Q: What does r²SCAN+D4 give for CaGaAsO [P63mc] (+0.75% shear strain between [0001] and [1-100])?
A: The calculated band gap is 2.1 eV.

Task: estimate the HSE12 result for Pb₂Hg₂SSe₃ [P3m1, #156].
Answer: calculated band gap 1.2 eV

Q: What does SCAN+rVV10 give for Y₈AsP₃Sb₄ [I4/mmm, #139]?
A: The calculated band gap is 0.0 eV.

Q: What does rVV10 give for Mn₃Sn [Fm3̄m, #225] (-1.5% uniaxial deformation along [001]) (remark: not the ground state; doubtful)?
A: The calculated band gap is 0.0 eV.
In the lab, unstrained Mn3Sn (P63/mmc) shows a band gap of 0 eV (a metal, no gap).

Q: What does MS-PBEl give for Al₂CoCu₂ [I4/mmm, #139]?
A: The calculated band gap is 0.0 eV.

Q: What does r2SCAN meta-GGA give for La₄Bi₃Te [P2/c, #13] (+1% biaxial strain parallel to (100))?
A: The calculated band gap is 0.0 eV.

Q: What does HSE06 hybrid DFT give for Au2ZnGa3 [P42/mcm]?
A: The calculated band gap is 0.0 eV.

Task: estimate the DFT (PBEsol) result for MgZnO₂ [C2/m, #12] (at a pressure of 16 GPa).
Answer: calculated band gap 2.5 eV
In experiments on Mg0.5Zn0.5O (alloy), the band gap is 4.5 eV (film).

Task: estimate the optB88-vdW result for ZrW₂MoSe₃S₅ [Pm, #6].
Answer: calculated band gap 0.0 eV

Task: estimate the HSE06 hybrid DFT result for Sr₄Al₅Ga [Amm2, #38].
Answer: calculated band gap 0.0 eV

Q: What does PBEsol+D3(BJ) give for Ba2SiO4 [P21/m] (-3.6% biaxial strain in the (100) plane)?
A: The calculated band gap is 4.6 eV.

Q: What does OFR2 give for ZrCo₂In [Fm3̄m, #225]?
A: The calculated band gap is 0.0 eV.

Task: estimate the HSE06+D3(BJ) result for C₂₆H₁₈Se₂ [P1̄, #2].
Answer: calculated band gap 2.7 eV

Task: estimate the HSE03 result for NbW₅Mo [Fmm2, #42] (+2.25% biaxial strain parallel to (001)).
Answer: calculated band gap 0.0 eV

Q: What does HISS give for Sn₂MnSe₃S₃ [Cm, #8]?
A: The calculated band gap is 0.2 eV.

Q: What does r2SCAN meta-GGA give for beta-tin monosulfide [Cmcm, #63] (-2% biaxial strain parallel to (010)) (remark: doubtful: the gap is so narrow that the bands may be crossed or inverted)?
A: The calculated band gap is 0.1 eV.
Measurements on unstrained SnS (orthorhombic, Pnma) find a band gap of 1.08 eV.

Q: What does DFT-LDA give for MgAl₂SnO₆ [P3̄m1, #164]?
A: The calculated band gap is 0.2 eV.

Q: What does r2SCAN meta-GGA give for Sc₄RhCu₂Pb [R3̄m, #166] (in the Sc₄RhCu₂Ga lattice)?
A: The calculated band gap is 0.0 eV.

Q: What does HSE06 hybrid DFT give for BeHg₂ZnTe₄ [R3m, #160]?
A: The calculated band gap is 1.0 eV.

Q: What does PBEsol+DMFT give for Cr2TaNbC4 [Imma] (Imma order with 62% unlike pairs) (remark: not the ground state)?
A: The calculated band gap is 0.0 eV.

Task: estimate the HSE06 hybrid DFT result for Pt₇LiCu₄ [Pmm2, #25].
Answer: calculated band gap 0.0 eV

Task: estimate the HSE06 hybrid DFT result for barium metaniobate [Pmma, #51] (+2.4% biaxial strain parallel to (001)).
Answer: calculated band gap 3.1 eV
In the lab, unstrained BaNb2O6 (C2221) shows a band gap of 3.84 eV (powder, diffuse reflectance).

Task: estimate the HSE06 hybrid DFT result for WCo4Rh4 [Cm] (+1% biaxial strain in the (100) plane).
Answer: calculated band gap 0.0 eV

Q: What does HSE06 hybrid DFT give for RbKMnF₆ [F4̄3m, #216] (tetrahedral spin order)?
A: The calculated band gap is 5.7 eV.